DFT results

Sr2CaMoO6 [P21/c] / r²SCAN / cell volume per atom: 13.8 Å3/atom; vs lab value: volume 13.79 Å³/atom (diffraction)
ε-FeSi / r2SCAN+rVV10 / cell volume per atom: 10.9 Å3/atom
PtBa2Sb2 [C2/m, no. 12] / PBEsol / cell volume per atom: 32.5 Å3/atom
GaTi2C MAX phase / PBEsol / cell volume per atom: 13.3 Å3/atom
ZnDyKO3 [Cmcm, no. 63] / HSE06 / cell volume per atom: 16.5 Å3/atom
NbGeAs [P4/nmm] / PBEsol / cell volume per atom: 16.6 Å3/atom
Cu2PdTi [Pmmn, no. 59] / r²SCAN / cell volume per atom: 13.4 Å3/atom
Ca7CrTa32O88 [C2] / r²SCAN / cell volume per atom: 12.9 Å3/atom
SrIn2Sn2 [P-3m1] / r²SCAN / cell volume per atom: 31.7 Å3/atom
Zn16O15Te [Cm, no. 8] / B3LYP / cell volume per atom: 13.0 Å3/atom
Zn2Mg3Ac [P6/mmm, no. 191] / r²SCAN / cell volume per atom: 23.7 Å3/atom
TiNbC2 [R-3m] / PBEsol / cell volume per atom: 10.5 Å3/atom
Al2CuTa [P4/mmm, no. 123] / r²SCAN / cell volume per atom: 14.7 Å3/atom
LuFe4B [P6/mmm] / r²SCAN / cell volume per atom: 12.7 Å3/atom
Tl7LiS8O24F8 [Cm, no. 8] / HSE06 / cell volume per atom: 17.6 Å3/atom
Sn2Er2O7 [Fd-3m, no. 227] / HSE06 / cell volume per atom: 12.5 Å3/atom